Simulation summary

Calculations on NbSe4V in Cmmm with LDA (remark: doubtful: it includes the strain energy of another functional's geometry) yield a formation energy per atom of -0.63 eV/atom.
With PBEsol, we obtain for Al3Cu2Ni in P4/mmm (on the lattice of PtCu2Al3) an average nearest-neighbour interatomic distance of 2.595 Å and an avg. NN distance at the Ni site (14 neighbors) of 2.757 Å.
Calculations on ordered BiSbSe0.5Te2.5 in R3m with PBE+D3(BJ) yield a formation energy per atom of -0.21 eV/atom.
Calculations on Bi-IV with PBEsol yield a volume per atom of 30.7 Å³ per atom. Experiment gives Bi (R-3m) a volume of 35.38 Å³/atom (diffraction).
Calculations on HfSnSi2O8 in Pmmm with PBEsol yield a hole effective mass (harmonic mean over directions) of 1.849 m0, a G_VRH of 114.9 GPa, a Hill-averaged Young's modulus of 296.2 GPa, a Poisson's ratio ν_H in the Hill approximation of 0.289 and a polycrystalline longitudinal elastic wave velocity v_l of 7.720 km s⁻¹.
With PET-OMAD-S (machine-learned potential), we obtain for Al2AsGa2N3 in Pm (+2% uniaxial strain along [100], other dimensions held) a ΔE vs. the undeformed cell of 4.198 meV/atom and an applied uniaxial stress (σ > 0 for tension) of 4.888 GPa.
With RPBE, we obtain for cubic Cs3Sb in Fm-3m (+2.4% uniaxial strain along [110]) a hole effective mass (harmonic mean over directions) of 0.711 m0.
With PBEsol, we obtain for ordered Mg0.5Cd0.5Te in R3m (on the lattice of MgZnTe2) an average nearest-neighbour interatomic distance of 2.701 Å and an avg. NN distance at the Cd site (4 neighbors) of 2.727 Å.
With optB88-vdW, we obtain for B4N3P in Cm (-1.5% biaxial strain in the (001) plane) a conduction-band effective mass of 0.45 m0.
With PBEsol, we obtain for Al2PtRh in P4/mmm (-2.25% biaxial strain in the (001) plane, other dimensions held) (remark: without LO-TO splitting) a highest-frequency Γ mode without LO–TO splitting of 412 cm^-1.
Calculations on PdTi in R-3m with optB88-vdW yield an average electron speed at the Fermi level of 3.116 10⁵ m/s and a relative energy E_rel vs. the CsCl-type polymorph of 106.1 meV/atom.
Calculations on rhombohedral GeTe with SevenNet-0 (machine-learned potential) yield a lowest zone-center optical phonon frequency (negative if imaginary) of 84.18 cm^-1.
Calculations on a sheet of WPI with PBEsol yield a lowest zone-center optical phonon frequency (negative if imaginary) of 93.96 cm^-1.
Calculations on ordered Mg0.5Zn0.5O in R-3m (+2.4% uniaxial strain along [0001]) with PBE+D3 yield a hole effective mass (harmonic mean over directions) of 1.074 m0, a ΔE vs. the undeformed cell of 4.392 meV/atom and an applied uniaxial stress (σ > 0 for tension) of 6.511 GPa.
Calculations on La3Ni3P7 in Amm2 with PBE yield a highest spin moment of any atom of 0.000 Bohr magnetons.
Calculations on HfN8Si5 in R-3m with PBE0@PBE yield a calculated min. direct gap of 3.919 eV.
With vdW-DF2, we obtain for ordered Sn0.25Ge0.375Si0.375 in Cm a volume per atom of 28.1 Å³ per atom.
Calculations on ordered Sc0.75Al0.25N in C2/m with r2SCAN yield a θ_D from the mean sound velocity of 916.8 K.
With LAK, we obtain for a 2D sheet of ordered W0.5Mo0.5O3 (-3% biaxial strain in its plane) (remark: doubtful) a CBM depth below vacuum of 7.75 eV.
With MACE-MPA-0 (machine-learned potential), we obtain for K2Si4O9 in P-1 (-2.4% uniaxial strain along [100]) a volume per atom of 16.5 Å³ per atom. Experimentally, unstrained K2Si4O9 (P63/m) has a volume of 12.00 Å³/atom (diffraction).
Calculations on CNNb2 in R-3m (+1% biaxial strain in the (10-10) plane) with PBEsol yield a volume per atom of 11.0 Å³ per atom.
Calculations on PbGe in F-43m (on the lattice of SnGe) with TPSS yield a mean density of states in a window of roughly ±0.2 eV centred on E_F of 0.133 states/eV per atom.
With r2SCAN, we obtain for Hf3GeO8 in Cmmm (at 9 GPa) (remark: doubtful) a hole effective mass (harmonic mean over directions) of 0.856 m0.
Calculations on As2GaSb in P3m1 with LDA yield a calculated band gap of 0.00 eV.
Calculations on HfN3TiW in P3m1 with PBE yield a mean density of states in a window of roughly ±0.2 eV centred on E_F of 0.484 states/eV per atom.
With LDA, we obtain for CsCl-type PdZn a volume per atom of 13.2 Å³ per atom. Experiment gives PdZn (P4/mmm) a volume of 14.06 Å³/atom (diffraction).
Calculations on Bi2CaMg2 in P-3m1 with PW91 yield a calculated band gap of 0.53 eV.
With optB88-vdW, we obtain for NaCl-type SeSn a volume per atom of 29.0 Å³ per atom. In experiments on it, the volume is 27.27 Å³/atom (diffraction).
With PBE, we obtain for ClF2Na3 in C2/m a calculated band gap of 5.01 eV.
With PET-OMAD-S (machine-learned potential), we obtain for ordered Sr5Ge1.5Si1.5 in F222 a formation energy per atom of -0.51 eV/atom.
Calculations on I4PdPt in Pc with GLLB-SC yield a hole effective mass (harmonic mean over directions) of 0.698 m0.
With WC, we obtain for HfP2Sr in R-3m (at 2 GPa) a calculated band gap of 0.00 eV.